Ba(BrO3)2 (C2/c): theory against experiment

Volume. Calculations give 18.83 Å³/atom with HSE06, 18.75 Å³/atom with PBE0, 17.84 Å³/atom with PBEsol, 19.59 Å³/atom with MACE-MPA-0 (machine-learned potential), 18.17 Å³/atom with r2SCAN, 17.18 Å³/atom with AM05, 19.4 Å³/atom with PBE and 17.22 Å³/atom with r2SCAN+rVV10. Experiment gives 17.99 Å³/atom (diffraction).

Formation energy. Calculations give -0.834 eV/atom with PBEsol, -0.659 eV/atom with HSE06, -0.794 eV/atom with AM05, -0.936 eV/atom with MACE-MPA-0 (machine-learned potential), -0.749 eV/atom with r2SCAN, -0.698 eV/atom with PBE and -0.866 eV/atom with r2SCAN+rVV10. Measurements give -752.7 kJ/mol, or -0.8668 eV/atom (formation enthalpy, compiled standard thermochemical table).